Simulation summary

| Formula | Space group | Case | Functional | Remark | Result | observed |
|---|---|---|---|---|---|---|
| one B atom replacing one Si atom 4.2 Å under the Si-terminated (10-12) face of TaSi2 | - | - | RPBE on rescaled rev-vdW-DF2 geometries | the same calculation in rev-vdW-DF2 missed its lab check on pure metals | substitution energy (B taken from gaseous BH3 minus 3/2 H2, Si returned to solid Si) 0.67 eV | - |
| gas-phase reaction SiH2(NHtBu)2 + H2O → SiH(NHtBu)2(OH) + H2 | - | - | r²SCAN-D4//PBE0-D3(BJ) | - | reaction enthalpy at 298 K -106.4 kJ/mol | - |
| Hf2Si | I4/mcm | r2SCAN structure | r²SCAN + SOC + Boltzmann transport with a constant mean free path | the same calculation in r2SCAN missed its lab check; a component's sign depends on the scattering that is assumed; so anisotropic that a polycrystal's value can lie far from the mean | ordinary weak-field Hall coefficient at 295 K (negative if electron-like) (field along a) -1.01 ×10⁻¹⁰ m³/C; ordinary weak-field Hall coefficient at 295 K (negative if electron-like) (field along c) 15.9 ×10⁻¹⁰ m³/C; ordinary weak-field Hall coefficient at 295 K (negative if electron-like) (averaged over directions) 4.64 ×10⁻¹⁰ m³/C | - |
| bare (001) surface of monoclinic HfO2 | - | O atom (in OH; bonded to H, and to 2 Hf of the surface) of reacted H2O (split into OH (on Hf) and H (on O)), coverage 0.95 per nm² | PBEsol ΔSCF on r²SCAN+rVV10 geometries | its lab check passed, but had no case like this; the surface is metastable, as it has a lower form; other products may be lower | core-level O 1s binding energy (from the vacuum level of the adsorbate-free surface, calibrated to one measured line) 537.36 eV; core-level O 1s binding-energy shift (relative to the substrate's own line) 1.18 eV | - |
| amorphous SiO2 with 4.1 × 10¹⁴ F atoms/cm² | - | RuO4 adsorbed, 1.45 nm² cell, gas at 10 Pa | transition-state theory on r²SCAN+rVV10 | not checked against measurements; one patch of a glass that a learned potential made; the slab has a lower form | log10 of the equilibrium fractional coverage by the intact molecule, ignoring reactions (250 °C) -7.0 | - |
| gas-phase dissociative electron attachment e⁻ + hmds → (CH3)2SiNSi(CH3)3 + CH3⁻ | - | parent molecule: bis(trimethylsilyl)aminyl radical | CCSD(T)//ωB97X-D3(BJ) | not checked against measurements | thermochemical threshold energy at 0 K 1.47 eV | - |
| freestanding ZrO2 membrane with (010) faces and 6 cation layers, derived from the monoclinic P21/c polymorph | - | with 2 H2O taken up on each face per 27 Å² cell | r²SCAN+rVV10 | this method missed its lab check | surface energy (mean of both faces, relative to the crystal and free H2O at 0 K) -0.14 J/m²; energy change from the bare film (per H2O taken up, negative if favorable) -1.458 eV | - |
| CO2/NiAl(110) adsorption system with a bare substrate | - | coverage 1.08 per nm², intact | r²SCAN+rVV10 | this method missed its lab check; at best metastable, as a reacted form is lower in r2SCAN+rVV10 | adsorption energy (negative if bound) -0.82 eV | - |
| the reaction MoH2Cp2* → MoH2(cyclo[CCHCHCHCH])(Cp)* + H* on Si-terminated tetragonal MoSi2(112) precovered with 15.7 Si per nm² | - | 1.65 nm² cell | rev-vdW-DF2 | this method missed its lab check on clean surfaces' barriers; the barrier may be far too high, as the path may not begin at the reactant's lowest pose; the surface itself rearranges; the layer rearranges into a lower form than its reference; the search may have missed a lower arrangement of the layer; the layer is metastable | energy of the transition state relative to the gas-phase reactant 0.36 eV | - |
| TiAl3 | I4/mmm | interstitial O, under 1 bar each of H2O and H2, if no compound forms | r2SCAN | not checked against measurements; beyond the dilute limit, so only a formal value | log10 of the solubility in O atoms per host atom (400 °C) -1.9; log10 of the solubility in O atoms per host atom (800 °C) -1.6 | - |
| P–Ni pair (neutral atoms, isolated) | - | lowest electronic state found, classical scattering by the repulsive part of the potential, by centre-of-mass energy | scalar-relativistic CCSD(T) | not checked against measurements; less sure, as one determinant describes the pair poorly | momentum-transfer cross section (at 100 eV) 2.81 Å²; momentum-transfer cross section (at 300 eV) 1.75 Å²; momentum-transfer cross section (at 1000 eV) 0.894 Å²; momentum-transfer cross section (at 3000 eV) 0.418 Å² | - |
| gas-phase dissociation SiMe(OH)3 → SiMe(OH)2 + OH | - | - | CCSD(T)//ωB97X-D3(BJ) | not checked against measurements | bond dissociation energy at 0 K 5.86 eV | - |
| the gas-phase dissociative ionization e⁻ + SiOClBr → SiOCl + Br⁺ + 2 e⁻ | - | - | CCSD(T)//ωB97X-D3(BJ) | not checked against measurements | thermochemical threshold energy at 0 K 15.26 eV | - |
| ordered Hf0.5Zr0.5O2 | Pc | magnesium substitutional on hafnium, net spin 0 μB at charge 0 and 1 μB at charge -1 | DD-r²SCAN | the same atoms are lower as another defect; one charge is never the lowest (negative U); one vibration describes it poorly; from an extrapolated curve; such values missed their lab check | Huang Rhys factor (charge 0, from the geometry of charge -1) 38; Huang Rhys factor (charge -1, from the geometry of charge 0) 120 | - |
| reduced-density amorphous InGaZnO4 (ρ = 5.24 g cm⁻³) | - | O atom (bonded to 1 In, 1 Ga and 1 Zn; 2.77 Å from the defect) at an O vacancy holding two H (charge +2; as one H on metal and a hydroxyl; the missing O was bonded to 2 Ga and 2 Zn; nearest metals Ga at 1.8 Å, Ga at 1.9 Å, Zn at 2.6 Å, Zn at 3.4 Å and Zn at 3.6 Å) | r2SCAN | such values missed their lab check; a learned potential made the glass; includes a lasting rearrangement of the glass | quadrupole coupling C_Q of ¹⁷O 5.38 MHz; field-gradient asymmetry η 0.84 | - |
| thermal ALD of CoSi2 on Si-terminated CoSi2(111) using Co(Me-amd)2 followed by SiH4 | - | doses: 10 Pa for 2 s then 100 Pa for 10 s, with 5 s purges, Me-amd: N,N'-dimethylacetamidinate | a mean-field microkinetic model on r²SCAN+rVV10//rev-vdW-DF2 (worse than guessing on published processes) | this model missed its lab check; growth from the precursor alone may be false; the precursor already loosens a ligand as it lands; the model has no sink for the precursor's carbon, so any that stays limits growth; the precursor may be bound too weakly, as this method favours another spin; self-limited growth, with solid C favoured; the amount may depend on the film's assumed reach | net Co growth per cycle (200 °C) 16 atoms/nm²; net Si growth per cycle (200 °C) 33 atoms/nm² | - |
| sapphire (Al2O3) | - | carbon substitutional on aluminum, charge +3, spin 1, about C1 symmetry, nucleus: Al with 6 O at 1.83 to 1.99 Å, 1.85 Å from the atom with the most spin | r²SCAN on HSE06 geometries | the sign means little, as η is near 1 | quadrupole coupling eQVzz/h of ²⁷Al -2.73 MHz | - |
| gaseous ZnEt(OEt) | - | name: ethoxo(ethyl)zinc | ωB97M-V//ωB97X-D3(BJ) | - | O 2p share of the orbital emptied by vertical ionization 75 %; H 1s share of the orbital emptied by vertical ionization 16 %; C 2p share of the orbital emptied by vertical ionization 5 %; root-mean-square radius of the orbital emptied by vertical ionization 1.4 Å | - |
| BaZnPb | P63/mmc | - | r2SCAN | - | lattice constant a 4.792 Å; lattice constant c 9.960 Å | a = 4.801, c = 9.722 Å (diffraction) |
| thermal ALD of Mo on Mo(321) using MoO2I2 and Al(CH3)3 | - | doses: 10 Pa for 2 s then 100 Pa for 10 s, with 5 s purges | a mean-field microkinetic model on RPBE//rev-vdW-DF2 (worse than guessing on published processes) | this model missed its lab check; every site acts as a step edge in the model; saturation is unsure, as dense layers rebuild the surface; no growth of Mo, with solid C favoured; that may be false, as this functional puts deposition too far uphill | net Mo growth per cycle (100 °C) 0.00 atoms/nm²; net Mo growth per cycle (200 °C) 0.00 atoms/nm² | - |
| the gas-phase dissociative electron attachment e⁻ + SbClBr2 → SbBr2⁻ + Cl | - | - | ωB97M-V//ωB97X-D3(BJ) | not checked against measurements; a ground state's spin is unsure | thermochemical threshold energy at 0 K 1.31 eV | - |
| pristine W(110) | - | Al atom (in AlCl; bonded to Cl, and to 4 W of the surface) of reacted AlCl3 (split into AlCl (on W) and 2 × Cl (on W)), coverage 0.88 per nm² | r²SCAN on r²SCAN+rVV10 geometries | other products may be lower | Bader charge of Al (ground state) 1.52 e; Bader charge of Al (with the core hole, counting its charge) 0.36 e; adsorbate's gain of Bader electrons with the core hole (which overstates the charge transfer) 2.02 | - |
| a-In–Ga–Zn–O with cation ratio In:Ga:Zn = 3:1:2 | - | Ga atom (bonded to 4 O; 2.92 Å from the defect) at interstitial H (charge -1; as H on metal; nearest metals In at 1.7 Å, Ga at 2.9 Å, In at 3.0 Å, In at 3.4 Å and In at 3.4 Å) | r2SCAN | such values missed their lab check; a learned potential made the glass; usually not the lowest form at this charge; the sign means little, as η is near 1 | quadrupole coupling C_Q of ⁷¹Ga -9.6 MHz; field-gradient asymmetry η 0.90 | - |
| clean p(2×2)-reconstructed Si(100) surface with asymmetric (buckled) dimers after uptake of 6.8 HCl/nm² | - | 1.18 nm² cell | r²SCAN+rVV10 | a rebuilt layer, which a real surface needn't reach; from a provisional projection | mean Cl-Si ICOHP (added Cl bonded to 1 Si) -7.27 eV; mean Cl-Si bond order ICOBI (added Cl bonded to 1 Si) 0.90 | - |
| the gas-phase reaction Ru(C2H5)Cp(CO)2 + Si(NH2)4 → Ru(NHSi(NH2)3)Cp(CO)2 + C2H6 | - | second reactant: a molecular model of an amino group; surface modeled: silicon nitride | transition-state theory with Eckart tunneling on PW6B95-D3(BJ)//ωB97X-D3(BJ) | not checked against measurements; another of the model's groups binds in the highest saddle, which may lie too low | log10 of the rate constant in cm³ molecule⁻¹ s⁻¹ (100 °C, high-pressure limit) -38.8; log10 of the rate constant in cm³ molecule⁻¹ s⁻¹ (200 °C, high-pressure limit) -34.2; log10 of the rate constant in cm³ molecule⁻¹ s⁻¹ (300 °C, high-pressure limit) -31.1; log10 of the rate constant in cm³ molecule⁻¹ s⁻¹ (400 °C, high-pressure limit) -28.9 | - |
| the gas-phase dissociative electron attachment e⁻ + CoCl2 → CoCl + Cl⁻ | - | - | B2GP-PLYP-D3(BJ)//ωB97X-D3(BJ) | not checked against measurements; spin-contaminated; an electronic state is unsure | thermochemical threshold energy at 0 K 1.09 eV | - |
| an extra Ga atom in hydrogenated amorphous carbon (a-C:H) with 36% H | - | charge +1, Fermi level at mid-gap, mean over cells' lowest sites | HSE06 on r²SCAN geometries | not checked against measurements; the glass is a bond-switching model; the glass settled further in some cells | solution energy (against a free Ga atom) 0.13 eV | - |
| CH2NH adsorbed on the Cu (111) facet | - | - | rev-vdW-DF2 | this method missed its lab check | adsorption energy (negative if bound) -0.75 eV; formation energy (against CH4(g), NH3(g) and H2(g)) 1.66 eV | - |
| reaction SiH* → H* + Si* on Si-terminated Mo5Si3(110) | - | - | r²SCAN+rVV10//rev-vdW-DF2 | the same calculation in rev-vdW-DF2 missed its lab check | activation barrier from the adsorbed reactant 0.40 eV | - |
| GaAs | - | carbon substitutional on arsenic, charge -1, no free-carrier scattering, 1e20 defects/cm³ | PBEsol (partly with r²SCAN force constants) + T-matrix and Boltzmann transport | the same calculation in r2SCAN missed its lab check on dopants that give free carriers | mean phonon-defect scattering rate from the mass change alone (0.5 THz) 0.011 ns⁻¹; mean phonon-defect scattering rate from the mass change alone (1 THz) 0.18 ns⁻¹; mean phonon-defect scattering rate from the mass change alone (1.5 THz) 1.2 ns⁻¹; mean phonon-defect scattering rate from the mass change alone (2 THz) 6.0 ns⁻¹; mean phonon-defect scattering rate from the mass change alone (3 THz) 26 ns⁻¹; mean phonon-defect scattering rate from the mass change alone (4 THz) 7.5 ns⁻¹ | - |
| a-In–Ga–Zn–O with cation ratio In:Ga:Zn = 1:1:2 | - | Zn atom (bonded to 4 O; 3.72 Å from the defect) at interstitial H (charge +1; as a hydroxyl; nearest metals Zn at 2.6 Å, In at 2.6 Å, In at 2.8 Å, Zn at 2.8 Å and Ga at 3.0 Å) | r2SCAN | not checked against measurements; a learned potential made the glass; without the cell's charged background, about 0.2 eV higher per unit of positive charge; with the core hole its sign may differ | initial-state Zn 1s binding-energy shift (relative to its element's mean in the defect-free film) 0.37 eV; initial-state Zn 1s binding-energy shift (relative to the same atom without the defect) 0.12 eV | - |
| substitutional Mo on the Se site in freestanding 2H-MoSe2 monolayer | - | - | r²SCAN+rVV10 | - | most stable charge with Fermi level in mid gap 0.00 e | - |